Ge2LaRu2 (I4/mmm) | r2SCAN | volume: 18.8 Å³ per atom
La5ScIn2N2 (I4/mmm) | HSE06 | volume: 25.4 Å³ per atom
B6Ti2W (R-3m) | HISS | volume: 8.3 Å³ per atom
Al2BInN4 (P-42m), [001] axis strained uniaxially by +2.4% | PET-OMAD-S (machine-learned potential) | volume: 10.3 Å³ per atom
Sr2CaMoO6 (C2/m) | r2SCAN | volume: 13.8 Å³ per atom; vs measured: Sr2CaMoO6 (P21/c): volume = 13.79 Å³/atom (diffraction)
LaO6PtSb (P312), -0.8% biaxial strain parallel to (0001) | MACE-MPA-0 (machine-learned potential) | volume: 14.2 Å³ per atom
ordered Sc0.5Ga0.5N (R-3m), [0001] axis strained uniaxially by -2% | WC | volume: 10.3 Å³ per atom
Pd3S3Se2W (Cm) | PBEsol | volume: 18.2 Å³ per atom
hexagonal perovskite barium nickelate | r2SCAN | volume: 13.2 Å³ per atom; vs measured: volume = 13.20 Å³/atom (diffraction)
Ga3AlAsSb3 (P3m1) | r²SCAN+SOC | volume: 27.5 Å³ per atom
FeNi2Te4 (C2/m), at 10 GPa | HSE06 | volume: 18.0 Å³ per atom
O12Sc6Te (R-3) | PBEsol | volume: 11.2 Å³ per atom
Pd3PtSr2 (R-3m), -0.8% biaxial strain parallel to (10-10) | PET-MAD-S 1.6 (machine-learned potential) | volume: 20.0 Å³ per atom
BaPdZn2 (R3m) | PBEsol | volume: 23.5 Å³ per atom
ordered Sn0.5Si0.125Ge0.375 (Pmm2) | SevenNet-l3i5 (machine-learned potential) | volume: 28.8 Å³ per atom
AsPRu4Si2Sr2 (Amm2), [010] axis strained uniaxially by -2% | PBEsol | volume: 17.6 Å³ per atom
PdSi2Ta2 (Immm) | r²SCAN+SOC | volume: 15.0 Å³ per atom
AgIn2Zr (P4/mmm) | MACE-MPA-0 (machine-learned potential) | volume: 21.3 Å³ per atom
MoTi5 (Cmmm) | r²SCAN+rVV10 | volume: 16.8 Å³ per atom
CHf4NV2 (P-3m1) | MACE-MPA-0 (machine-learned potential) | volume: 15.8 Å³ per atom
Fe2Mg2Y (I4/mmm) | LDA | volume: 17.8 Å³ per atom
lead sulfide (P21/m), at 6 GPa | HSE06 | volume: 25.6 Å³ per atom; vs measured: PbS (Fm-3m) at ambient pressure: volume = 26.15 Å³/atom (diffraction)
niobium gallium carbide MAX phase, +0.75% biaxial strain parallel to (0001) | mBEEF | volume: 14.3 Å³ per atom
Ga2MgSSeTe2 (P1) | r2SCAN | volume: 28.2 Å³ per atom
Cd2Hg2MgTe5 (Imm2) | PET-OMAD-S (machine-learned potential) | volume: 34.2 Å³ per atom
Ag2I6Pd (P-31m) | PET-MAD-S 1.6 (machine-learned potential) | volume: 31.9 Å³ per atom
Al5InP3Sb3 (P3m1) | MS1 | volume: 25.7 Å³ per atom
PbSnSSe (P2/m) | r2SCAN | volume: 27.0 Å³ per atom
Al8CoPtNi2 (C2/m) | HSE06 | volume: 13.6 Å³ per atom
Cs3FI2 (P-3m1) | PBEsol | volume: 43.5 Å³ per atom
Cr5Pb (Cmmm) | BEEF-vdW (remark: doubtful) | volume: 14.7 Å³ per atom
FeRh10Ru (C2/m) | PBEsol (remark: not the ground state) | volume: 13.4 Å³ per atom